r²SCAN+rVV10 gives As substituting for S (next to 2 Mo and 1 W) in WMo3S4Se4 [Imm2] (6.25% As) a lattice parameter a of 3.250 Å, a cell length b of 25.54 Å, a unit-cell parameter c of 5.621 Å, an average distance from the impurity site to the 3 nearest atoms of 2.534 Å and a relative change in mean atomic volume of -0.239 %.
GGA-PBEsol gives a substitutional Mo impurity at the Cu site in stannite SnCdCu2Te4 (1 in 8) a lattice parameter a of 6.213 Å, a unit-cell parameter c of 12.42 Å, an average distance from the impurity site to the 4 nearest atoms of 2.588 Å and a relative change in mean atomic volume of 1.762 %.
r2SCAN meta-GGA predicts that a substitutional Ag impurity at the Pt site in CoPtO2 [R-3m] (25% Ag) has a lattice parameter a of 2.830 Å, a unit-cell parameter c of 17.99 Å, an average distance from the impurity site to the 2 nearest atoms of 2.100 Å and a relative change in mean atomic volume of 1.690 %.
r2SCAN meta-GGA predicts that CuTa4Te4Se4 [I-4m2] has a lattice parameter a of 7.677 Å and a unit-cell parameter c of 10.86 Å.
r2SCAN meta-GGA gives RuCoSrGe2 [I-4m2] a lattice parameter a of 4.153 Å, a unit-cell parameter c of 10.67 Å, a ρ of 7.092 g/cc, a nearest-neighbor distance averaged over all atoms of 2.565 Å and a shortest interatomic distance d_min of 2.381 Å.
HSE06 hybrid DFT predicts that AsNbO4 [Pc] has a lattice parameter a of 5.103 Å, a cell length b of 5.488 Å and a unit-cell parameter c of 5.682 Å.
r2SCAN meta-GGA predicts that Sc3GeN [Cmcm] has a lattice parameter a of 3.368 Å, a cell length b of 11.45 Å and a unit-cell parameter c of 8.673 Å.
r2SCAN meta-GGA gives Bi3AgS5 [Cm] a lattice parameter a of 13.58 Å, a cell length b of 12.11 Å and a unit-cell parameter c of 16.57 Å.
r2SCAN meta-GGA predicts that CuRh4Sc3 [R-3m] has a lattice parameter a of 4.436 Å, a unit-cell parameter c of 21.73 Å, a ρ of 8.205 g/cc, a nearest-neighbor distance averaged over all atoms of 2.646 Å and a shortest interatomic distance d_min of 2.600 Å.
r2SCAN meta-GGA gives Ni5Pt3 [Cmmm] a lattice parameter a of 7.202 Å, a cell length b of 7.474 Å and a unit-cell parameter c of 3.728 Å.
r2SCAN meta-GGA predicts that Pt4MgCa2Si3 [P-4m2] has a lattice parameter a of 4.206 Å and a unit-cell parameter c of 10.17 Å.
r2SCAN meta-GGA predicts that Mg2ScAu4Al [R-3m] has a lattice parameter a of 4.596 Å and a unit-cell parameter c of 23.03 Å.
r²SCAN+D3(BJ) gives a substitutional Nb impurity at the Se site (site 1 of 3) in hafnium triselenide (HfSe3) [P2_1/m] (1 in 24) a lattice parameter a of 5.312 Å, a cell length b of 3.699 Å, a unit-cell parameter c of 9.318 Å, a mean dopant–nearest-neighbour distance of 2.576 Å and a relative change in mean atomic volume of -3.056 %.
r²SCAN+D3(BJ) predicts that WNbS2Se2 [C2/m] has a lattice parameter a of 25.83 Å, a cell length b of 3.318 Å, a unit-cell parameter c of 5.741 Å, a ρ of 6.865 g/cc, a nearest-neighbor distance averaged over all atoms of 2.456 Å and a β angle of the conventional unit cell of 101.2 °.
r2SCAN meta-GGA gives Al4Ni2NbTa [Cm] a lattice parameter a of 8.956 Å, a cell length b of 3.771 Å, a unit-cell parameter c of 7.597 Å, a ρ of 7.124 g/cc, a nearest-neighbor distance averaged over all atoms of 2.653 Å and a β angle of the conventional unit cell of 114.9 °.
r2SCAN meta-GGA predicts that a substitutional Pt impurity at the Ru site in CoRuVSi3 [R3m] (1 in 4) has a lattice parameter a of 3.856 Å, a unit-cell parameter c of 19.66 Å, an average distance from the impurity site to the 8 nearest atoms of 2.487 Å and a relative change in mean atomic volume of 0.730 %.
HSE06 hybrid DFT gives Li3Cs2I5 [C2/m] a lattice parameter a of 16.84 Å, a cell length b of 4.735 Å, a unit-cell parameter c of 11.04 Å, a ρ of 3.840 g/cc, a nearest-neighbor distance averaged over all atoms of 2.997 Å and a β angle of the conventional unit cell of 115.2 °. In experiments on it, a = 16.668, b = 4.721, c = 10.987 Å (on the paper's own axes).
r2SCAN meta-GGA predicts that a substitutional C impurity at the S site (site 4 of 5) in 15R-zinc sulfide (5% C) has a lattice parameter a of 3.769 Å, a unit-cell parameter c of 46.72 Å, an average distance from the impurity site to the 4 nearest atoms of 2.029 Å and a relative change in mean atomic volume of -2.142 %.
r2SCAN meta-GGA predicts that a substitutional In impurity at the Ru site in orthorhombic ruthenium diboride (1 in 8) has a lattice parameter a of 2.873 Å, a cell length b of 4.707 Å, a unit-cell parameter c of 4.111 Å, an average distance from the impurity site to the 8 nearest atoms of 2.359 Å and a relative change in mean atomic volume of 3.202 %.
r2SCAN meta-GGA predicts that a substitutional Cd impurity at the In site (next to 11 Au and 1 In) in In3Au8 [C2/m] (1 in 9) has a lattice parameter a of 9.505 Å, a cell length b of 4.196 Å, a unit-cell parameter c of 10.47 Å, an average distance from the impurity site to the 12 nearest atoms of 2.971 Å and a relative change in mean atomic volume of -0.320 %.
r2SCAN meta-GGA gives a substitutional Au impurity at the Si site in wurtzite-stannite CdCu2SiS4 (1 in 4) a lattice parameter a of 7.595 Å, a cell length b of 6.490 Å, a unit-cell parameter c of 6.324 Å, an average distance from the impurity site to the 4 nearest atoms of 2.410 Å and a relative change in mean atomic volume of 1.941 %.
GGA-PBEsol gives a substitutional H impurity at the O site (site 2 of 5) in SnTiBa2O6 [Pmm2] (16.7% H) a lattice parameter a of 4.105 Å, a cell length b of 8.107 Å, a unit-cell parameter c of 4.140 Å, an average distance from the impurity site to the 2 nearest atoms of 2.060 Å and a relative change in mean atomic volume of 3.096 %.
r2SCAN meta-GGA gives a substitutional Ga impurity at the Si site in AlPdCaSi2 [I-4m2] (1 in 18) a lattice parameter a of 4.081 Å, a unit-cell parameter c of 10.58 Å, an average distance from the impurity site to the 5 nearest atoms of 2.532 Å and a relative change in mean atomic volume of 0.347 %.
r2SCAN meta-GGA gives SiGe [R3] a lattice parameter a of 6.763 Å and a unit-cell parameter c of 19.37 Å.